Crystal	Space group	System	Functional	Remark	Result	observed
ThPdSn	F-43m	on the lattice of ThNiSn	r2SCAN	-	average nearest-neighbor distance 2.841 Å; average of the 8 shortest interatomic distances from the Pd site 2.841 Å	-
CsCl-type ruthenium monosilicide	-	-	PBEsol	-	polycrystalline longitudinal elastic wave velocity v$_l$ 7.099 km/s; shear sound speed (polycrystalline) 3.703 km/s; Θ$_D$ (elastic) 534.0 K	-
CoRhNiAl$_3$	P3m1, trigonal	lattice fixed to that of IrRhNiAl$_3$	PBEsol	-	near-Fermi-level density of states (DOS, window half-width ≈ 0.2 eV) 0.605 states/eV per atom; spin polarization around the Fermi energy -3.15 %; largest atomic spin magnetic moment 0.497 Bohr magnetons; direction-averaged Drude plasma frequency 5.106 eV; intraband plasma frequency ω$_p$ (E ∥ ab) 5.104 eV; c-axis Drude plasma frequency 5.108 eV	-
ScAl$_3$C$_3$	P6$_3$/mmc, hexagonal	-	r2SCAN	-	formation energy from the elements -0.56 eV atom⁻¹	-
rock salt lithium chloride	Fm$\bar{3}$m, cubic	-	PBEsol	-	average volume per atom 16.3 Å^3/atom	volume 17.00 Å³/atom (diffraction)
ordered InP$_{0.5}$As$_{0.5}$	P3m1, trigonal	-	r2SCAN	-	Θ$_D$ (elastic) 271.4 K	-
Ga4SeS3	P3m1	-	PET-OMat-S+D3(BJ) (machine-learned potential)	-	average volume per atom 22.2 Å^3/atom	-
diamond cubic tin	-	biaxial ε$_∥$ = -0.75%, (001) plane	r2SCAN+SOC	-	near-Fermi-level density of states (DOS, window half-width ≈ 0.2 eV) 0.039 states/eV per atom	-
MoNbS$_4$	P$\bar{6}$m2, hexagonal	+2.4% (0001) biaxial strain, out-of-plane dimension fixed	PBE+D3(BJ)	-	softest optical mode frequency at q = 0 (negative if unstable) 26.14 cm⁻¹	-
EuYIr$_2$As$_4$	Immm, orthorhombic	-	PBE+U	-	lattice parameter a 4.413 Å; unit cell dimension b 8.830 Å; c 16.42 Å	-
bcc indium	-	ε_[111] = -1%, uniaxial	MS2	-	average volume per atom 25.6 Å^3/atom	unstrained In (I4/mmm): volume 26.14 Å³/atom (diffraction)
Pb$_2$HfTiO$_6$	I4/m, tetragonal	-	r2SCAN	doubtful	hole conductivity effective mass (directional harmonic mean) 0.682 m₀	-